{"formula": "Ga2Se2Te", "sg": "Cc", "case": "neutral Te_Ga (next to 3 Se and 1 Te), 40-atom cell", "xc": "DD-RSH-CAM", "remark": "doubtful", "calculated widest gap near the Fermi level [eV]": 1.052, "calculated gap between filled and empty levels [eV]": 1.052}
{"formula": "Te4O9", "sg": "R-3", "case": "Br_Te (6-fold site), 1 in 8", "xc": "DFT (LDA)", "remark": "doubtful: the moment doesn't fit the electron count, so bands are partly filled on this k-mesh", "calculated widest gap near the Fermi level [eV]": 1.952, "calculated gap between filled and empty levels [eV]": 0.000}
{"formula": "Ti2FeO5", "sg": "P-1", "case": "F_O (next to 2 Fe and 2 Ti), 1 in 20", "xc": "BEEF-vdW", "calculated widest gap near the Fermi level [eV]": 0.517, "calculated gap between filled and empty levels [eV]": 0.062}
{"formula": "rhombohedral Al4C3", "xc": "DFT-r2SCAN", "calculated widest gap near the Fermi level [eV]": 1.705, "calculated gap between filled and empty levels [eV]": 1.705, "measured": "band gap 2.3 eV (single crystal, optical absorption)"}
{"formula": "Rb2Zn2OS2", "sg": "C2/m", "case": "neutral O interstitial, 28-atom cell", "xc": "HISS", "calculated widest gap near the Fermi level [eV]": 3.802, "calculated gap between filled and empty levels [eV]": 3.802}
{"formula": "Zn6Hg2S5Se3", "sg": "R3m", "case": "neutral V_S (site 2 of 5), 48-atom cell", "xc": "M06-HF", "calculated widest gap near the Fermi level [eV]": 5.948, "calculated gap between filled and empty levels [eV]": 5.948}
{"formula": "InS", "sg": "Pnnm", "xc": "DD-PBE0", "calculated widest gap near the Fermi level [eV]": 2.059, "calculated gap between filled and empty levels [eV]": 2.059, "measured": "band gap 2.07 eV (β, orthorhombic, indirect)"}
{"formula": "RhSrO6I", "sg": "P312", "xc": "mBEEF", "calculated widest gap near the Fermi level [eV]": 2.035, "calculated gap between filled and empty levels [eV]": 2.035}